Calculated properties

When the (112̄0) surface of trigonal BaCa₂Br₆ (space group P3̄1m) (11.0 Å film) is calculated with WC (remark: doubtful: it includes the strain energy of another functional's geometry), the E_surf is 0.3 J/m2.
We ran r2SCAN on neutral Vac_{Sc} (site 1 of 2) in monoclinic ScAlN₂ (space group P2/m) (24-atom cell) (remark: doubtful: the moment doesn't fit the electron count, so bands are partly filled on this k-mesh) and found that its net spin magnetization integrated over the cell is 2.63 μB and its largest on-site spin moment is 0.406 μB.
Experimentally, TaB (orthorhombic, Cmcm) has a density of 14.29 g/cm³ (X-ray density). We ran r2SCAN on cubic tantalum monoboride (TaB) (space group Fm3̄m) and found that its lattice parameter a is 4.583 Å, its theoretical density is 13.23 g/cm^3, its mean distance to the closest neighbouring atom is 2.292 Å and its average distance between Ta and its 6 nearest neighbours is 2.292 Å.
When the (001) surface of Mg6Ga5Al (space group Immm) (12.8 Å film) is calculated with SCAN+rVV10, the vacuum work function is 3.9 eV.
When a neutral N interstitial in Yb5Ag3 (space group Fmmm) (32-atom cell, Yb-rich) is calculated with LDA (remark: doubtful: it includes the strain energy of another functional's geometry), the formation enthalpy is -2.5 eV.
When Ta substituting for S in CaSO4 (space group P6422) (1 in 6) is calculated with r2SCAN+D3(BJ), the substitution energy E_sub is -0.2 eV.
When the (110) surface of tetragonal Ti₄Ru₅Sn (space group P4/mmm) (8.7 Å film) is calculated with vdW-DF3-opt1, the D(E) averaged from about 0.2 eV below to about 0.2 eV above EF is 0.657 states/eV per atom.
We ran HLE16 on triclinic Rb₂InBiBr₅Cl (space group P1) and found that its directional harmonic mean hole mass ⟨1/mh*⟩⁻¹ is 0.426 m_e.
When monoclinic Cs₃Rb₂I₅ (space group C2/m) is calculated with mBEEF (remark: doubtful: it includes the strain energy of another functional's geometry), the enthalpy of formation is -1.8 eV atom⁻¹.
When a two-dimensional crystal of orthorhombic Pd₂S₃ (space group Pmmn) (1 layer) is calculated with HSE06+BSE, the electron–hole binding energy of the lowest direct excitonic state is 0.697 eV.
We ran LAK on the (001) surface of monoclinic Na₂TiO₃ (space group C2/c) (7.5 Å film) and found that its E_vac − E_CBM is 1.5 eV.
We ran r2SCAN on the (110) surface of YScAuAg (space group F-43m) (7.4 Å film) and found that its mean distance to the closest neighbouring atom is 2.915 Å, its separation of the film's two opposite outermost atomic planes is 5.126 Å and its minimum distance between any two atoms is 2.810 Å.
When In_{Sr} in rhombohedral Sr₃ScRhO₆ (space group R3̄c) (1 in 12) is calculated with HSE06, the calculated widest DOS gap near the Fermi level EF is 1.608 eV, the calculated E_LUMO − E_HOMO is 1.026 eV, the net spin magnetization integrated over the cell is 1 μB and the largest on-site spin moment is 0.231 μB.
When Au_{Al} (site 1 of 2) in rhombohedral Al₄Zr₂C₅ (space group R3̄m) (1 in 12) is calculated with PBEsol, the substitution energy E_sub is 4.9 eV.
We ran HSE06 on the (010) surface of Rb2Na3Br5 (space group C2/m) (4.5 Å film) and found that its calculated direct gap Eg,dir is 5.209 eV.
In the lab, U2Ir2In (P4/mbm) shows a = 7.596 Å (X-ray diffraction). We ran PBEsol on tetragonal U₂Ir₂In (space group P4/mbm) and found that its lattice parameter a is 7.599 Å, its c lattice constant is 3.457 Å, its theoretical density is 16.22 g/cm^3, its mean distance to the closest neighbouring atom is 2.779 Å and its average distance between In and its 14 nearest neighbours is 3.233 Å.
When neutral Vac_{Mo} (site 2 of 2) in monoclinic MoRuRhCo (space group Pm) (32-atom cell, from the pure elements) is calculated with PBEsol (remark: doubtful: the cells may be in different spin or electronic states, so their differences needn't come from the stated change), the formation enthalpy is 3.6 eV.
We ran HSE06 on C_{N} (next to 2 Nb, 1 Ti and 3 W) in orthorhombic TiNbW₂N₄ (space group Amm2) (1 in 12) (remark: doubtful: it includes the strain energy of another functional's geometry) and found that its substitution energy E_sub is 0.1 eV.
When the (100) surface of monoclinic TlFeS₂ (space group C2/m) (10.1 Å film) is calculated with r2SCAN (remark: not the ground state; doubtful), the D(E) averaged from about 0.2 eV below to about 0.2 eV above EF is 0.789 states/eV per atom.
When neutral Vac_{S} (next to 2 Ba and 4 Sr) in orthorhombic BaSr₃S₄ (space group Cmmm) (48-atom cell) is calculated with PBEsol0 (remark: doubtful), the calculated widest DOS gap near the Fermi level EF is 2.987 eV and the net spin magnetization integrated over the cell is 0.001 μB.
When the (110) surface of monoclinic LiAuS₂ (space group C2/m) (12.6 Å film) is calculated with PBEsol, the E_surf is 0.7 J/m2.
We ran PBEsol on the (110) surface of cubic Cs₂NaTiCl₆ (space group Fm3̄m) (14.6 Å film) and found that its vacuum work function is 3.9 eV.
When orthorhombic Au₃Mg₄ (space group Fmmm) is calculated with optB88-vdW, the D(E) averaged from about 0.4 eV below to about 0.4 eV above EF is 0.314 states/eV per atom.
When the (0001) surface of rhombohedral magnesium bismuthide (Mg₃Bi₂) (space group R3̄c) (14.3 Å film) is calculated with PBEsol, the IP is 5.1 eV.